Calculated properties

Pt<sub>2</sub>TeSe<sub>6</sub> (#162) was studied in optB88-vdW (remark: doubtful: it relaxed to a cell whose proportions differ from the given one's by over 8%), where its theoretical bandgap equals 0.00 eV. W<sub>4</sub>ReMo<sub>3</sub>Sn<sub>4</sub> (#38) was studied in LDA, where its electronic density of states near the Fermi level (within about 0.4 eV) equals 0.438 states/eV per atom. TiMoCo<sub>4</sub>Ag<sub>2</sub> (#115) was studied in PBEsol, where its electronic density of states near the Fermi level (within about 0.2 eV) equals 0.554 states/eV per atom. CuAsSe (#11) (with the lattice vectors of AgAsSe) was studied in r²SCAN, where its electronic density of states near the Fermi level (within about 0.2 eV) equals 0.152 states/eV per atom. N (#194) (at 1.5 GPa) was studied in r2SCAN+D3(BJ), where its average electron effective mass equals 1.37 m₀. Ga<sub>2</sub>Al<sub>6</sub>P<sub>6</sub>BiSb (#8) (at 1 GPa) was studied in r²SCAN, where its unit-cell parameter a equals 27.19 angstrom, its b equals 3.967 angstrom, its c equals 6.871 angstrom, its crystallographic density D<sub>x</sub> equals 3.788 g/cm^3, its nearest-neighbor distance averaged over all atoms equals 2.399 angstrom and its minimum distance from P to its nearest neighbors equals 2.353 angstrom. Within evGW0@r2SCAN, a free-standing 2D crystal of ordered W<sub>0.5</sub>Mo<sub>0.5</sub>S<sub>1.5</sub>Se<sub>0.5</sub> (in-plane uniaxial ε = +2%, ⊥ shortest lattice translation) is found to have a theoretical minimum direct band gap of 2.647 eV. CuAu-ordered In<sub>0.5</sub>Ga<sub>0.5</sub>P (#115) ((001) in-plane biaxial strain of -1.2%) was studied in PBEsol (remark: doubtful), where its static ε<sub>r</sub> equals 13.8. Ni<sub>5</sub>Al<sub>6</sub> (#71) was studied in LDA (remark: doubtful: the average over energy may be far from the value at the Fermi level itself, and can even change the other way), where its electronic density of states near the Fermi level (within about 0.4 eV) equals 0.389 states/eV per atom. Within BEEF-vdW, Pt<sub>6</sub>Cu<sub>8</sub>SnPb (#2) is found to have an electronic density of states near the Fermi level (within about 0.4 eV) of 0.334 states/eV per atom. In the lab, FeAl (Pm-3m) shows a volume of 12.32 Å³/atom (diffraction). Within MEAM (force field), B2 FeAl is found to have a V/N of 12.4 Å3/atom. Y6IrO12 (R-3) (+3% uniaxial strain along [0001]) was studied in PBEsol (remark: doubtful), where its harmonic average of the effective mass of holes over crystal directions equals 3.249 m₀. PdNiPtSi2 (Pmc21) (+2.4% biaxial strain in the (100) plane, other dimensions held) was studied in r²SCAN, where its electronic density of states near the Fermi level (within about 0.2 eV) equals 0.165 states/eV per atom, its E(ε) − E(0) equals 17.30 meV per atom and its mean in-plane stress (negative in compression) equals 7.997 GPa. RbAuF<sub>4</sub> (#123) (at 10 GPa) was studied in HSE06, where its theoretical bandgap equals 0.00 eV. P<sub>4</sub>SO<sub>6</sub> (#14) was studied in rVV10, where its harmonic average of the effective mass of holes over crystal directions equals 1.015 m₀. Within HSE06+D3, C<sub>16</sub>H<sub>12</sub>Se<sub>2</sub> (#14) is found to have a theoretical bandgap of 2.32 eV. In<sub>2</sub>GaAl<sub>2</sub>BAs<sub>6</sub> (#1) (60% unlike-species pairs, P1 ordering) was studied in PET-OMAD-S+D3(BJ) (machine-learned potential), where its Hill shear modulus equals 34.92 GPa, its modulus of elasticity (Hill average) equals 89.96 GPa, its highest Gamma-point phonon wavenumber of the calculated cell equals 598.8 cm-1, its total energy with respect to the Cm configuration with 30% unlike-atom pairs equals 0.115 meV per atom, its ν<sub>VRH</sub> equals 0.288 and its empirical-model Hv equals 5.272 GPa. Ag3Rh3Ir6Al4 (Cm) (at 6 GPa) was studied in r²SCAN, where its electronic density of states near the Fermi level (within about 0.4 eV) equals 0.788 states/eV per atom. When unstrained FeGe (hexagonal kagome (CoSn type), P6/mmm) is measured, the band gap is 0 eV (metallic, no gap). hexagonal FeGe (P6/mmm) (+0.8% uniaxial strain along [11-20]) was studied in rMS-RPBEl, where its theoretical bandgap equals 0.00 eV. Within PBE0, Y<sub>2</sub>ScAlO<sub>6</sub> (#148) (uniaxial ε_[0001] = +1.6%, ε<sub>⊥</sub> = 0) is found to have a theoretical bandgap of 7.06 eV. Within r²SCAN, Mn (#194) (at 10 GPa) is found to have a change in cell volume of -3.004 %. Within HSE06, Pb5STe4 (R-3m) (remark: doubtful) is found to have an average electron effective mass of 0.15 m₀. Within PET-OMat-S (machine-learned potential), MoNi<sub>3</sub>Si<sub>5</sub> (#156) is found to have an elastic constant C<sub>44</sub> of 53.51 GPa, a ν<sub>VRH</sub> of 0.358, a longitudinal acoustic velocity (polycrystalline average) of 6.326 km s⁻¹, a polycrystalline shear wave velocity of 2.975 km s⁻¹ and an elastic Debye temperature θ<sub>D</sub> of 416.8 K. Within LDA, Ca<sub>3</sub>TeO<sub>6</sub> (#148) is found to have a harmonic average of the effective mass of holes over crystal directions of 2.066 m₀. Within HSE06, Mn4Co3Ni (P4/mmm) is found to have a theoretical bandgap of 0.00 eV. Sr<sub>2</sub>Zn<sub>4</sub>Ga<sub>3</sub>Sn (#115) was studied in PET-MAD-S 1.6 (machine-learned potential), where its elastic constant C<sub>44</sub> equals 32.22 GPa, its ν<sub>VRH</sub> equals 0.262, its longitudinal acoustic velocity (polycrystalline average) equals 3.971 km s⁻¹, its polycrystalline shear wave velocity equals 2.254 km s⁻¹ and its elastic Debye temperature θ<sub>D</sub> equals 270.3 K. Within PBEsol, Sc<sub>2</sub>O (#186) is found to have a V/N of 15.2 Å3/atom. Mn<sub>6</sub>FeGaN<sub>2</sub> (#225) was studied in r²SCAN (remark: doubtful), where its V/N equals 12.2 Å3/atom. Within r2SCAN+D3(BJ), Cu<sub>2</sub>VSeS<sub>3</sub> (#8) is found to have a V/N of 20.8 Å3/atom. Al4GeS10Zr (Amm2, No. 38) (-1% biaxial strain parallel to (100)) was studied in PBEsol, where its theoretical minimum direct band gap equals 0.702 eV. Ga2Te5 (I4/m) was studied in optB88-vdW, where its harmonic average of the effective mass of holes over crystal directions equals 0.464 m₀. Within PBEsol, Ga<sub>3</sub>AlPBi<sub>3</sub> (#25) is found to have a bulk elastic modulus of 49 GPa.